First-principles data

ZrPt5Co2 (I4/mmm), (001)-layered antiferromagnetic order | DFT-PBEsol | unit-cell parameter a: 3.912 Å | unit cell dimension c: 15.16 Å | density: 16.95 g/cm³ | mean nearest-neighbour distance: 2.636 Å
Cd2LuSbO6 (C2/m) | AM05 (remark: doubtful: it includes the strain energy of another functional's geometry) | E_f: -1.89 eV per atom
Ti4SnSiC2 (P-6m2) | AM05 | density of states N(E) averaged over approximately EF ± 0.2 eV: 0.403 states/eV per atom
AgAl (Pm-3m) | DFT-PBEsol | density of states N(E) averaged over approximately EF ± 0.2 eV: 0.444 states/eV per atom | mean Fermi speed: 8.003 10⁵ m/s
Ti2V2CN3 (Cmmm) | DFT (r2SCAN) | volume: 9.2 Å^3/atom
Sn5S7 (P-3m1), (0001) biaxial strain, ε = -1.6% | r2SCAN+rVV10 | out-of-plane strain ε⊥ for the (0001) orientation: 1.728 %
CsK5Sb2 (P3m1) | DFT-PBEsol | E_f: -0.40 eV per atom
HfZrNbN2 (R3m) | RPA@r2SCAN | E_f: -1.39 eV per atom
YbFeIn5 (P4/mmm) | DFT (r2SCAN) (remark: not the ground state) | unit-cell parameter a: 4.631 Å | unit cell dimension c: 7.492 Å | density: 8.300 g/cm³ | mean nearest-neighbour distance: 2.893 Å
MoClI3 (P63mc), same cell size and shape as HfClI3 | B1WC | maximum atom-resolved spin moment: 1.568 Bohr magnetons
Ge2Si5C (P3m1), at 6 gigapascals | DFT (r2SCAN) | relative volume variation: -5.355 %
MgHg2Zn2Se5 (C2221) | hybrid DFT (HSE06) | density: 6.028 g/cm³ | mean nearest-neighbour distance: 2.543 Å | unit-cell parameter a: 5.932 Å | lattice parameter b: 29.80 Å | unit cell dimension c: 5.929 Å | average distance from the Se site to its 4 nearest neighbors: 2.574 Å
La2Fe2O3S2 (I4/mmm), (101)-layered antiferromagnetic order | DFT-PBEsol | computed bandgap: 0.00 eV
VZnHgGa (Amm2) | DFT-PBEsol | volume: 15.4 Å^3/atom
PuGe3 (Pm-3m) | hybrid DFT (HSE06) (remark: not the ground state) | density of states N(E) averaged over approximately EF ± 0.4 eV: 0.427 states/eV per atom | maximum atom-resolved spin moment: 4.776 Bohr magnetons
Cs2MnI6 (Fm-3m) | HSEsol | maximum atom-resolved spin moment: 4.019 Bohr magnetons
NaH6PO6 (P212121), at 2.5 GPa | hybrid DFT (HSE06) | computed bandgap: 7.58 eV
InGa6P4Sb3 (Cm) | PET-OMat-S (machine-learned potential) (remark: without LO-TO splitting) | ω_max(Γ): 336 cm-1
Ca3ZnO (Pm-3m), (110) biaxial strain, ε = -1% | DFT (LDA) | volume: 20.4 Å^3/atom
WZn7 (I4/mmm) | PET-OMat-S (machine-learned potential) | bulk modulus B: 114 GPa
thortveitite (Sc2Si2O7) (C2/m), at 7.5 GPa | PET-MAD-S 1.6 (machine-learned potential) | volume: 11.0 Å^3/atom; vs experiment: Sc2Si2O7 (C2/m) at ambient pressure: volume 11.47 Å³/atom (diffraction)
Cd2Hg2ZnSe5 (I-4m2), +2% uniaxial strain along [001] | N12 | E_strained − E_unstrained: 0.908 meV/atom | uniaxial stress (tension positive): 0.608 GPa
Cu4ScInAl2S4Se4 (C2), (100) biaxial strain, ε = +2% | hybrid DFT (HSE06) | computed bandgap: 2.01 eV
CoPd4Ni2Ag (P4mm) | DFT-PBEsol | magnetic moment per atom: 0.58 μ_B/atom
SrAu2B2 (Fddd) | DFT-PBEsol | computed bandgap: 0.00 eV
B2 lead(II) telluride, at 3 gigapascals | DFT (r2SCAN) | density of states N(E) averaged over approximately EF ± 0.2 eV: 0.566 states/eV per atom | mean Fermi speed: 6.328 10⁵ m/s
AlGaS3 (Pmm2) | DFT (LDA) (remark: doubtful: it includes the strain energy of another functional's geometry) | E_f: -0.94 eV per atom
SrCaSnGeSe4 (P1) | PET-OMAD-S (machine-learned potential) | bulk modulus B: 38 GPa
SrTiO3 (R3c) | MS-B86bl | volume: 12.3 Å^3/atom; vs experiment: SrTiO3 (Pm-3m): volume 11.85 Å³/atom (diffraction)
HfPd2Se6 (C2/m), (010) biaxial strain, ε = -2% | r2SCAN+rVV10 | density of states N(E) averaged over approximately EF ± 0.2 eV: 0.128 states/eV per atom | E_strained − E_unstrained: 4.420 meV/atom | mean biaxial stress (tension positive): -1.536 GPa
BaSrHf2O6 (R3m), same cell size and shape as BaSrTi2O6 | HISS | electron effective mass: 0.41 mₑ
AgHg2InS4 (Cm) | PET-MAD-S 1.6 (machine-learned potential) (remark: without LO-TO splitting) | ω_max(Γ): 310 cm-1